DFT results

[PBEsol] tetragonal perovskite O3PbTi, under uniaxial strain of +0.8% in the [110] direction: mean atomic volume = 12.5 Å^3/atom [lab value: unstrained O3PbTi (P4mm): volume = 12.63 Å³/atom (diffraction)]